{"formula": "tetragonal ordered MgS0.5Se0.5", "sg": "I41/amd, #141", "case": "P = 2 GPa", "xc": "DFT-r2SCAN", "remark": "without LO-TO splitting", "highest zone-center phonon frequency [cm⁻¹]": 302}
{"formula": "orthorhombic LiTlInNbTe4", "sg": "I222, #23", "xc": "DFT-PBEsol", "remark": "without LO-TO splitting", "highest zone-center phonon frequency [cm⁻¹]": 294}
{"formula": "rhombohedral PdPt2Bi2", "sg": "R-3m, #166", "xc": "HISS", "remark": "without LO-TO splitting", "highest zone-center phonon frequency [cm⁻¹]": 165}
{"formula": "SrRhSi", "sg": "P4/nmm", "xc": "DFT-HSE06", "remark": "without LO-TO splitting", "highest zone-center phonon frequency [cm⁻¹]": 367}
{"formula": "L12 Pt3Sn", "sg": "Pm-3m", "case": "-0.5% biaxial strain in the (111) plane", "xc": "MACE-MPA-0 (machine-learned potential)", "remark": "without LO-TO splitting", "highest zone-center phonon frequency [cm⁻¹]": 163}
{"formula": "RuRh2Pt", "sg": "I-4m2", "xc": "DFT (LDA)", "remark": "without LO-TO splitting", "highest zone-center phonon frequency [cm⁻¹]": 234}
{"formula": "orthorhombic Rb2Li2CaZnSe4", "sg": "C222, #21", "case": "[010]–[001] shear strain: +3.38%", "xc": "DFT-r2SCAN", "remark": "without LO-TO splitting", "highest zone-center phonon frequency [cm⁻¹]": 400}
{"formula": "cubic VRu2Hg", "sg": "Fm-3m, #225", "case": "P = 10 GPa", "xc": "DFT-PBEsol", "remark": "without LO-TO splitting", "highest zone-center phonon frequency [cm⁻¹]": 223}
{"formula": "tetragonal PbTa2O6", "sg": "P4/mmm, #123", "xc": "SOGGA", "remark": "without LO-TO splitting", "highest zone-center phonon frequency [cm⁻¹]": 884}
{"formula": "double perovskite Sr2AlTaO6", "sg": "Fm-3m", "xc": "DFT-PBEsol", "remark": "without LO-TO splitting", "highest zone-center phonon frequency [cm⁻¹]": 858}
{"formula": "AcScTeO6", "sg": "P312", "case": "+2% uniaxial strain along [0001]", "xc": "PBEsol+D3(BJ)", "remark": "without LO-TO splitting", "highest zone-center phonon frequency [cm⁻¹]": 679}
{"formula": "tetragonal BaAgN2", "sg": "P4/mmm, #123", "xc": "SevenNet-l3i5 (machine-learned potential)", "remark": "without LO-TO splitting", "highest zone-center phonon frequency [cm⁻¹]": 396}
{"formula": "tetragonal CaMn2Si2N", "sg": "I4/mmm, #139", "xc": "DFT-PBEsol", "remark": "not the ground state; without LO-TO splitting", "highest zone-center phonon frequency [cm⁻¹]": 968}
{"formula": "tetragonal W2RuNi", "sg": "I4/mmm, #139", "xc": "SevenNet-l3i5 (machine-learned potential)", "remark": "without LO-TO splitting", "highest zone-center phonon frequency [cm⁻¹]": 195}
{"formula": "A15 V3Si", "sg": "Pm-3n, #223", "case": "-0.8% [111] uniaxial strain", "xc": "DFT-HSE06", "remark": "without LO-TO splitting", "highest zone-center phonon frequency [cm⁻¹]": 353}
{"formula": "tetragonal SnTi2CGe2", "sg": "I-4m2, #119", "xc": "DFT-HSE06", "remark": "doubtful: it relaxed to a cell whose proportions differ from the given one's by over 8%; without LO-TO splitting", "highest zone-center phonon frequency [cm⁻¹]": 537}
{"formula": "tetragonal Cu2CdGeS4", "sg": "I-4, #82", "case": "at the lattice parameters of Cu2ZnGeS4", "lab value": "unstrained Cu2CdGeS4 (Pmn21): highest zone-centre phonon = 388 cm⁻¹ (powder, 295 K, micro-Raman)", "xc": "DFT-PBEsol", "remark": "without LO-TO splitting", "highest zone-center phonon frequency [cm⁻¹]": 388}
{"formula": "AlBP2", "sg": "Pmn21", "case": "+1.5% uniaxial strain along [100]", "xc": "DFT-r2SCAN", "remark": "without LO-TO splitting", "highest zone-center phonon frequency [cm⁻¹]": 683}
{"formula": "Ga3AlP2As2", "sg": "Pmm2", "case": "at 1.5 GPa", "xc": "DFT-r2SCAN", "remark": "without LO-TO splitting", "highest zone-center phonon frequency [cm⁻¹]": 436}
{"formula": "tetragonal Hf2PdAg", "sg": "P4/mmm, #123", "case": "at the lattice parameters of Lu2PdAg", "xc": "DFT-PBEsol", "remark": "without LO-TO splitting", "highest zone-center phonon frequency [cm⁻¹]": 113}
{"formula": "antiperovskite Mn4N", "case": "+1% [001] uniaxial strain", "xc": "PET-OMat-S (machine-learned potential)", "remark": "without LO-TO splitting", "highest zone-center phonon frequency [cm⁻¹]": 621}
{"formula": "TiW2Ga", "sg": "P4/mmm", "xc": "PET-OMat-S (machine-learned potential)", "remark": "without LO-TO splitting", "highest zone-center phonon frequency [cm⁻¹]": 317}
{"formula": "orthorhombic ordered Ta3Te1.5S0.5", "sg": "Amm2, #38", "case": "-1% [010] uniaxial strain", "xc": "rVV10", "remark": "without LO-TO splitting", "highest zone-center phonon frequency [cm⁻¹]": 285}
{"formula": "rhombohedral BeHg3TeS3", "sg": "R3m, #160", "case": "-2.4% [1-100] uniaxial strain, lateral dimensions fixed", "xc": "DFT-PBEsol", "remark": "without LO-TO splitting", "highest zone-center phonon frequency [cm⁻¹]": 528}
{"formula": "monoclinic LuBiO4", "sg": "P2/c, #13", "xc": "MACE-MPA-0 (machine-learned potential)", "remark": "without LO-TO splitting", "highest zone-center phonon frequency [cm⁻¹]": 563}
{"formula": "rhombohedral Sc2PbSnO6", "sg": "R3, #146", "case": "+3% (0001) biaxial strain, out-of-plane dimension fixed", "xc": "DFT-PBEsol", "remark": "without LO-TO splitting", "highest zone-center phonon frequency [cm⁻¹]": 596}
{"formula": "tetragonal Sc3ZnAl2", "sg": "P4/mmm, #123", "case": "biaxially strained by -3% in the (110) plane", "xc": "DFT-HSE06", "remark": "without LO-TO splitting", "highest zone-center phonon frequency [cm⁻¹]": 323}
{"formula": "orthorhombic K2PdSe2", "sg": "Immm, #71", "xc": "DFT-PBEsol", "remark": "without LO-TO splitting", "highest zone-center phonon frequency [cm⁻¹]": 235}
{"formula": "GePb2Te3", "sg": "P-3m1", "xc": "vdW-DF3-opt1", "remark": "without LO-TO splitting", "highest zone-center phonon frequency [cm⁻¹]": 128}
{"formula": "rhombohedral ordered AlAs0.8Sb0.2", "sg": "R3m, #160", "xc": "GFN1-xTB (tight binding)", "remark": "without LO-TO splitting", "highest zone-center phonon frequency [cm⁻¹]": 408}
{"formula": "trigonal Ba3Ga3Ge2SbO14", "sg": "P321, #150", "xc": "MACE-MPA-0 (machine-learned potential)", "remark": "without LO-TO splitting", "highest zone-center phonon frequency [cm⁻¹]": 750}
{"formula": "Sc2SiGeTe6", "sg": "R3", "xc": "MACE-MPA-0+D3(BJ) (machine-learned potential)", "remark": "without LO-TO splitting", "highest zone-center phonon frequency [cm⁻¹]": 386}